First-principles data

1. FeMn5 [P4/mmm], on the lattice of FeNi5: HSE06 (remark: doubtful: the cells may be in different spin or electronic states, so their differences needn't come from the stated change) net spin moment 2.23 μ_B/atom
2. ThCr2Ge2 [I4/mmm], at 7.5 GPa: CHGNet 0.3.0 (machine-learned potential) cell volume per atom 16.8 Å3/atom
3. CuMo7 [P4/mmm]: PBEsol computed E_g 0.00 eV
4. monoclinic Pd5Au [C2/m]: PBEsol (remark: without LO-TO splitting) highest Γ-point phonon frequency 223 cm⁻¹
5. BaSrCa2Se8 [P422]: r²SCAN hole effective mass m_h* harmonically averaged over directions 0.441 m_0
6. monoclinic MnVSe3 [P21/m], +0.75% biaxial strain in the (001) plane: rVV10 near-Fermi-level density of states (DOS, window half-width ≈ 0.2 eV) 0.556 states/eV per atom, largest on-site spin moment 3.063 μB, strain energy 0.441 meV atom⁻¹, average in-plane stress (tensile positive) 0.528 GPa
7. rhombohedral Pd3Te8 [R-3], +0.8% uniaxial strain along [0001]: AM05 near-Fermi-level density of states (DOS, window half-width ≈ 0.4 eV) 0.528 states/eV per atom
8. tetragonal Sc4Pt3Zn [P4/mmm], +1.6% biaxial strain in the (001) plane: r²SCAN (remark: doubtful) strain energy 5.759 meV atom⁻¹
9. trigonal U2AsN2 [P-3m1]: r²SCAN E_form -1.57 eV/atom
10. trigonal ordered Pb2SnS0.5Te2.5 [P3m1]: PBEsol E_form -0.36 eV/atom
11. TaCoNiAl5 [Pmm2], on the lattice of TaNbNiAl5: PBEsol near-Fermi-level density of states (DOS, window half-width ≈ 0.2 eV) 0.508 states/eV per atom, Voigt–Reuss–Hill shear modulus 57.97 GPa, polycrystalline Young's modulus (Hill) 145.0 GPa, Poisson's ratio from the Hill-averaged bulk and shear moduli 0.251, polycrystalline P-wave velocity 5.405 km/s, transverse acoustic velocity v_T in polycrystalline form 3.118 km/s
12. rhombohedral NbSnPtSe6 [R3], at 1 GPa: r2SCAN+rVV10 near-Fermi-level density of states (DOS, window half-width ≈ 0.2 eV) 0.387 states/eV per atom
13. rhombohedral LiLa2FeO6 [R-3], -3% biaxial strain in the (11-20) plane, other dimensions held: r2SCAN+rVV10 (remark: not the ground state; doubtful) average electron effective mass 1.29 m_0
14. Cr6GaP [Pm-3]: PBEsol cell volume per atom 11.2 Å3/atom
15. orthorhombic Lu3SiN [Cmcm]: BLYP near-Fermi-level density of states (DOS, window half-width ≈ 0.2 eV) 0.772 states/eV per atom
16. tetragonal Gd2Au2In [P4/mbm]: r²SCAN bulk modulus B 85 GPa
17. triclinic C14H12N2Se4 [P-1]: r2SCAN+D3(BJ) crystal density 2.496 g/cm3, average nearest-neighbor distance 1.214 Å, lattice parameter along the a axis 3.176 Å, cell length b 9.329 Å, cell parameter along the c axis 12.60 Å, average distance from the Se site to the atoms in its nearest-neighbour shell 1.871 Å
18. tetragonal Pd5ZnSb [P4/mmm]: r²SCAN crystal density 10.33 g/cm3, average nearest-neighbor distance 2.675 Å, lattice parameter along the a axis 4.001 Å, cell parameter along the c axis 7.223 Å, average distance from the Zn site to its 12 nearest neighbors 2.772 Å
19. tetragonal Ni3HgAl2 [P4/mmm], on the lattice of Ni3ZnAl2: r²SCAN average nearest-neighbor distance 2.424 Å, average distance from the Hg site to its 8 nearest neighbors 2.652 Å
20. C9H9NO2 [P-1], -1.2% biaxial strain in the (001) plane: r2SCAN+D3(BJ) cell volume per atom 8.7 Å3/atom [experiment: unstrained C9H9NO2 (P-1): volume = 9.20 Å³/atom (150 K, diffraction)]
21. tetragonal SiTe2 [I4/mcm]: r2SCAN+D3(BJ) cell volume per atom 37.3 Å3/atom
22. cubic Y4P3Bi [Pm-3m]: HSE06 cell volume per atom 24.9 Å3/atom
23. monoclinic Pb2HgSn3S6 [C2/m]: N12-SX computed E_g 0.66 eV
24. rhombohedral LiIrSn2O6 [R3]: LDA near-Fermi-level density of states (DOS, window half-width ≈ 0.2 eV) 0.295 states/eV per atom
25. rhombohedral In6WO12 [R-3], +3.6% uniaxial strain along [0001]: PBEsol hole effective mass m_h* harmonically averaged over directions 6.900 m_0, strain energy 8.448 meV atom⁻¹, uniaxial stress (+ tensile, − compressive) 6.040 GPa
26. orthorhombic ordered PbS0.2Se0.8 [Immm]: N12-SX computed E_g 0.91 eV
27. Hf6TlGaN [F-43m]: PET-OMat-S (machine-learned potential) bulk modulus B 128 GPa
28. orthorhombic K4AuI2Cl [Imma]: WC (remark: doubtful: it includes the strain energy of another functional's geometry) E_form -1.39 eV/atom
29. hexagonal Kr [P63/mmc]: rev-vdW-DF2 computed E_g 7.02 eV [experiment: Kr (solid, Fm-3m): band gap = 11.61 eV]
30. monoclinic CdGe2O2Cl2 [C2/m]: HSE06 computed E_g 3.29 eV
31. monoclinic CrMnSe4 [C2/m]: r2SCAN+rVV10 average distance from the Cr site to its 6 nearest neighbors 2.492 Å
32. trigonal NbSiC2 [P3m1]: PBEsol cell volume per atom 12.1 Å3/atom